First-principles data

NaCl-type uranium antimonide(001) surface, 12.2 Å thick layer / PBEsol+SOC / work function 4.14 eV
V3AlC2 (P63/mmc), B-on-C substitution (B(C)), substitution level 1/16 / DFT (r2SCAN) / lattice constant a 2.910 Å / lattice constant c 17.86 Å / mean distance from the doped site to its 6 nearest neighbours 2.069 Å / change in volume per atom 0.397 %
Ca5Mg4Y(101) surface (P4/mmm), 15.2 Å thick layer / vdW-DF3-opt1 / calculated band gap 0.00 eV
Cd4Zn3S4Se3 (R3m), N substituting for S (site 3 of 4), 1 in 12 / hybrid DFT (HSE06) / calculated widest gap near the Fermi level 1.814 eV / calculated gap between filled and empty levels 0.000 eV
rhodium dioxide(001) surface (Pa-3), 14.4 Å thick layer / r2SCAN+D3(BJ)-ATM / work function 5.79 eV
zircon-type yttrium orthovanadate / hybrid DFT (HSE06) / calculated widest gap near the Fermi level 4.449 eV / calculated gap between filled and empty levels 4.449 eV [measured: band gap 3.5 eV (host of activated phosphor)]
SrCoGe2(11-20) surface (R-3m), 4.0 Å thick layer / vdW-DF-cx / work function 3.20 eV
SnGe (Cm), neutral H interstitial, 36-atom cell / DFT (r2SCAN) / density of states within about 0.4 eV of the Fermi level 0.143 states/eV per atom
TiCu2 (Fd-3m), Co substituting for Cu, 1 in 16 / PBEsol+DMFT / largest lasting moment of a d shell in the paramagnet 0.889 μB / largest instantaneous moment of a d shell 1.827 μB
AgMnSe2(11-20) surface (P-3m1), 7.5 Å thick layer / hybrid DFT (HSE06) (remark: doubtful: it includes the strain energy of another functional's geometry) / surface energy 0.36 J/m²
FePd2Cu(100) surface (I4/mmm), 9.7 Å thick layer / hybrid DFT (HSE06) (remark: doubtful: it includes the strain energy of another functional's geometry) / surface energy 1.50 J/m²
HRhS2 (Pmn21), 2D sheet, thickness of 2 layers / HSE06+D3 / height between the outermost atoms 13.96 Å / mean spacing of the layers 7.859 Å
CuCdHgAlS4 (I-4) / DFT (LDA) / hole mass (harmonic mean over directions) 0.309 m_e
Nb10MoW (C2/m) / WC (remark: doubtful: it includes the strain energy of another functional's geometry) / energy of mixing from Nb5Mo and Nb5W in the P-3m1 structure -0.425 meV/atom
K2NaGaH6 (Fm-3m) / hybrid DFT (HSE06) / calculated band gap 1.98 eV
Sr2AuSb (P4/mmm), neutral Au-on-Sr antisite defect (Au(Sr)), 32-atom simulation cell / DFT (r2SCAN) / density of states within about 0.4 eV of the Fermi level 0.288 states/eV per atom
TaTi4WRu6 (Imm2) / DFT (r2SCAN) / mean distance from Ti to its 8 nearest neighbours 2.669 Å
AgAl5 (P-3m1), Pb substituting for Al (site 1 of 3), 1 in 20 / r2SCAN+rVV10 / substitution energy 1.76 eV
Zn3Ga2Ge3N8 (P-4), neutral vacant Ge site (Va(Ge)) (site 2 of 2), 32-atom simulation cell / DFT-PBEsol (remark: doubtful: the moment doesn't fit the electron count, so bands are partly filled on this k-mesh) / net spin moment of the cell 2.913 μB / largest spin moment on one atom 0.428 μB
Th2N2S (P-3m1) / DFT-PBEsol / calculated band gap 1.28 eV
Ga3AlN3As (Pm), neutral As interstitial, 32-atom cell / hybrid DFT (HSE06) / density of states within about 0.4 eV of the Fermi level 0.091 states/eV per atom
orthorhombic-II hafnium oxide, Gd-on-Hf substitution (Gd(Hf)), 25% Gd substitution / PBEsol+SOC / net spin moment of the cell 5.966 μB / largest spin moment on one atom 6.682 μB / largest orbital moment on one atom, in size 0.017 μB
HfFeGe(001) surface (P4/nmm), 6.2 Å thick layer / DFT-PBEsol / surface energy 1.27 J/m²
WTiO4 (P21212) / HSEsol / calculated band gap 0.00 eV
InAlPSb(11-20) surface (P3m1), 6.3 Å thick layer / mBEEF (remark: doubtful: it includes the strain energy of another functional's geometry) / surface energy 0.48 J/m²
chalcopyrite copper aluminum diselenide (I-42d), Sc-on-Cu substitution (Sc(Cu)), substitution level 1/8 / r2SCAN+rVV10 (remark: doubtful: the moment doesn't fit the electron count, so bands are partly filled on this k-mesh) / net spin moment of the cell 1.563 μB / largest spin moment on one atom 0.762 μB
Ag2Cu3Al2 (R3m), neutral Ag-on-Al antisite (next to 6 Al and 6 Cu), 28-atom cell / DFT (r2SCAN) (remark: doubtful: the cell, or its vacuum, may be too small for this result) / mean outward shift of the defect site's first shell of neighbours 0.044 Å
La2CoAl8 (P4/mmm), neutral Al-on-La antisite defect (Al(La)), 33-atom simulation cell / DFT (r2SCAN) / mean outward shift of the defect site's first shell of neighbours -0.167 Å / largest shift of a host atom 0.498 Å
cubic magnesium germanide, neutral Mg-on-Ge antisite defect (Mg(Ge)), 24-atom supercell, Ge-rich conditions / DFT-PBEsol / formation energy 3.00 eV
LuScS2Br2, Se-on-Br substitution (Se(Br)) (next to 2 Lu) in a sheet, substitution level 1/12 / DFT (r2SCAN) / ionization potential 6.90 eV
Cs2BaI4(010) surface (C2/m), 10.1 Å thick layer / TASK / electron affinity 0.38 eV
NbAu2 (I4/mmm) / OFR2 / volume 17.1 Å³ per atom [measured: NbAu2 (P6/mmm): volume 16.89 Å³/atom (diffraction)]